DFT results

Crystal; Space group; Case; Theory; Remark; Result; experimental value
CdBr2 (cadmium(II) bromide); -; atomically thin sheet; GLLB-SC; -; calculated band gap 5.52 eV; -
Cd3S2Se; P31m, #157; -; PBEsol; -; E_form -0.60 eV/atom; -
ScGe2SbTe5; P3m1, #156; (0001) biaxial strain, ε = +1%; rev-vdW-DF2; -; "strain-induced change in total energy 1.488 meV per atom; average in-plane stress (tensile positive) 0.817 GPa"; -
Ba3C; P63/mcm; +0.5% biaxial strain in the (0001) plane; RPBE; -; "mean density of states in a window of roughly ±0.2 eV centred on EF 0.716 states/eV per atom; strain-induced change in total energy 0.287 meV per atom; average in-plane stress (tensile positive) 0.177 GPa"; -
Ge2As2Te5; P-3m1, #164; (0001) biaxial strain, ε = -1.6%; LDA; doubtful: the gap is so narrow that the bands may be crossed or inverted; calculated minimum direct energy gap 0.249 eV; -
PdNiGe2; P21/c; +3% biaxial strain in the (001) plane, other dimensions held; PBEsol; -; mean density of states in a window of roughly ±0.4 eV centred on EF 0.376 states/eV per atom; -
PbZnI4; P3m1, #156; under biaxial strain of +2.4% in the (0001) plane, other dimensions fixed; CHGNet 0.3.0+D3(BJ) (machine-learned potential); -; "strain-induced change in total energy 5.662 meV per atom; average in-plane stress (tensile positive) 1.065 GPa"; -
YGaAlN3; Cm, #8; -; PBE; -; static relative permittivity 13.6; -
ordered Mg0.5Cd0.5SnO3; R3, #146; under uniaxial strain of +3% in the [0001] direction; HSE06@PBE; -; calculated minimum direct energy gap 3.407 eV; -
Ti4MoN5; R-3m; +3% uniaxial strain along [0001]; PBEsol; -; cell volume per atom 9.5 Å3/atom; -
GeCrTe3; -; atomically thin sheet, in-plane strain: +3.6%, biaxial; revPBE; -; largest atomic spin magnetic moment 3.151 Bohr magnetons; -
CoAgGa; P3m1, #156; ferromagnetic; rSCAN; -; calculated band gap 0.00 eV; -
Pb2SnTiO6; P4/mmm; at 3 GPa; PET-MAD-S 1.6 (machine-learned potential); -; cell volume per atom 12.7 Å3/atom; -
MoSSe; P-6m2, #187; -; r2SCAN+D3(BJ)-ATM; -; bulk modulus 51 GPa; -
ordered Ta0.25Nb0.75C; C2/m, #12; external pressure of 1.5 GPa; PET-MAD-S 1.6 (machine-learned potential); -; cell volume per atom 11.2 Å3/atom; -
ordered Na0.5Li0.5TaO3; R3, #146; -; SevenNet-l3i5 (machine-learned potential); -; cell volume per atom 11.7 Å3/atom; -
Co3NiSi8; C2/m; +0.5% uniaxial strain along [010]; PET-OMAD-S (machine-learned potential); -; "strain-induced change in total energy 0.205 meV per atom; uniaxial stress (+ tensile, − compressive) 1.092 GPa"; -
MnCoF4; Cmmm, #65; under uniaxial strain of +0.8% in the [100] direction; LDA+U; -; magnetization M 0.33 Bohr magnetons per atom; -
SnPbSe2; P4/nmm, #129; -; PET-OMAD-S (machine-learned potential); without LO-TO splitting; maximum zone-center phonon frequency (no LO-TO splitting) 127 cm^-1; -
ZrTaC; R3m, #160; -; SevenNet-0 (machine-learned potential); -; bulk modulus 194 GPa; -
Ga3AlPAs3; Cm; -; PBE; -; calculated minimum direct energy gap 0.768 eV; -
Si2CGe; R3m, #160; under uniaxial strain of +0.75% in the [11-20] direction; revPBE; -; mean density of states in a window of roughly ±0.2 eV centred on EF 0.201 states/eV per atom; -
MoWO5; I4mm, #107; -; PET-OMat-S (machine-learned potential); without LO-TO splitting; maximum zone-center phonon frequency (no LO-TO splitting) 936 cm^-1; -
GaAs (gallium(III) arsenide); -; (001) biaxial strain, ε = -0.8%; GW (G0W0 from PBE); -; calculated minimum direct energy gap 0.653 eV; unstrained GaAs (zincblende, F-43m): band gap 1.42 eV (300 K, spectroscopic ellipsometry)